At the PBE+D3(BJ) level, 1T-PtSe2 in P-3m1, no. 164 (-2% strain applied along the [1-100] axis) shows a lattice parameter a of 3.723 angstrom, a lattice constant c of 4.855 angstrom, a volumetric mass density of 9.932 g/cm3, an average distance from each atom to its closest neighbor of 2.512 angstrom, a minimum first-shell distance around Pt of 2.512 angstrom and a longest Pt–X distance (X = first-shell neighbor) of 2.526 angstrom. Experimentally, unstrained PtSe2 (1T bulk, P-3m1) has a = 3.727 Å. Experimentally, unstrained PtSe2 (P-3m1) has a density of 9.53 g/cm³.
At the r²SCAN level, a freestanding sheet of ordered Zr0.5Ti0.5SnS4 shows a valence band maximum below the vacuum level of 6.89 eV.
According to MACE-MPA-0 (machine-learned potential), Cl9K3Sb2 in P321, no. 150 (biaxial ε_∥ = +1.5%, (0001) plane) has an E_strain of 0.689 meV per atom and a mean biaxial stress (tension positive) of 0.207 GPa.
According to HSE06@PBE, CuPt-type In0.5Ga0.5P (+1.5% strain along the [0001] axis, no transverse cell relaxation) has a theoretical smallest valence-to-conduction band gap at the same k-point of 1.358 eV. In the lab, unstrained In0.5Ga0.5P (CuPt-ordered, R3m) shows a band gap of 1.85 eV (298 K, ordered alloy, smallest gap observed).
According to PBE+D3(BJ), S3TeWZr in P-6m2, no. 187 has a volumetric mass density of 6.774 g/cm3, an average distance from each atom to its closest neighbor of 2.581 angstrom, a lattice parameter a of 3.309 angstrom, a lattice constant c of 25.79 angstrom and a ⟨d_NN⟩ (Zr site, 6-fold coordination) of 2.719 angstrom.
At the GGA-PBEsol level, ordered Cd0.4Hg0.4Zn0.2S in Imm2, no. 44 shows a lattice parameter a of 4.055 angstrom, a lattice parameter b of 4.058 angstrom, a lattice constant c of 28.97 angstrom, a volumetric mass density of 5.934 g/cm3 and an average distance from each atom to its closest neighbor of 2.473 angstrom.
According to GLLB-SC, CdCl2 in P42/mnm, no. 136 has a m_e* of 0.36 m0.
At the LDA level, HfO4Sn in Cmmm, no. 65 (-1% strain applied along the [010] axis) shows a V/N of 12.1 A^3/atom.
According to r²SCAN, Sb2TeSe in R-3m (remark: doubtful) has an average band velocity magnitude at E_F of 10.96 10⁵ m/s.
According to GGA-PBE, N2NbTi in Fd-3m, no. 227 has a volumetric mass density of 6.873 g/cm3, an average distance from each atom to its closest neighbor of 2.148 angstrom and a lattice parameter a of 8.673 angstrom.
At the HSE06@PBE level, vacancy-ordered double perovskite Cs2SnCl6 in Fm-3m shows a theoretical E_gap of 3.97 eV. Experimentally, it has an optical gap of 4.53 eV (powder, diffuse reflectance).
According to rev-vdW-DF2, Mo2S4Se2W in P3m1, no. 156 (+2.25% strain along the [1-100] axis, no transverse cell relaxation) has an average distance from each atom to its closest neighbor of 2.446 angstrom, a minimum first-shell distance around W of 2.421 angstrom and a longest W–X distance (X = first-shell neighbor) of 2.554 angstrom.
At the GGA-PBE level, Ge2W in I4/mmm, no. 139 (remark: without LO-TO splitting) shows an ω_max(Γ) of 261 cm-1.
At the GGA-PBE level, 8H-CSi (biaxial ε_∥ = +1.5%, (0001) plane) shows a strain along the (0001) plane normal of -0.293 %.
At the r²SCAN level, RhTe2 in Pnnm, no. 58 (remark: doubtful: the average over energy may be far from the value at the Fermi level itself, and can even change the other way) shows a density of states within about 0.2 eV of the Fermi energy of 0.733 states/eV per atom.
At the GFN1-xTB (tight binding) level, 2H-Se2W ((0001) biaxial strain, ε_∥ = +3.6%, ε_⊥ = 0) shows an E_strain of 29.33 meV per atom and a mean biaxial stress (tension positive) of 6.462 GPa.
According to r²SCAN, TaTe4 in P4/mcc, no. 124 has a bulk modulus B of 38 GPa.
According to GGA-PBE, Cl3CsCu in P63/mmc, no. 194 (at 1 GPa) has a lattice parameter a of 7.176 angstrom, a lattice constant c of 5.959 angstrom, a volumetric mass density of 3.785 g/cm3 and an average distance from each atom to its closest neighbor of 2.675 angstrom. Measurements on Cl3CsCu (α, hexagonal perovskite, P63/mmc) at ambient pressure find a = 7.245, c = 6.15 Å (466 K).
At the PET-OMat-S+D3(BJ) (machine-learned potential) level, Cd2IP in R3m, no. 160 (biaxial ε_∥ = -0.5%, (0001) plane) shows a V/N of 31.0 A^3/atom.
According to MACE-MPA-0 (machine-learned potential), CdZn7O8 in Amm2 has a bulk modulus B of 120 GPa.
According to GGA-PBEsol, a freestanding sheet of SSeW (uniaxial strain of +4% parallel to the shortest primitive vector, no Poisson relaxation) has a theoretical smallest valence-to-conduction band gap at the same k-point of 1.535 eV.
At the GGA-PBE level, ordered Ba0.5Sr0.5TiO3 in Fm-3m, no. 225 (+1.12% [001]/[110] shear strain) shows an average distance from each atom to its closest neighbor of 2.158 angstrom, a minimum first-shell distance around O of 1.995 angstrom and a longest O–X distance (X = first-shell neighbor) of 1.995 angstrom.
At the r²SCAN level, GeHfO7Y2 in Cm, no. 8 (at 7.5 GPa) shows a reciprocal of the direction-averaged inverse hole effective mass of 6.281 m0.
At the r²SCAN level, a freestanding sheet of GaS4SbSn shows a theoretical smallest valence-to-conduction band gap at the same k-point of 0.992 eV.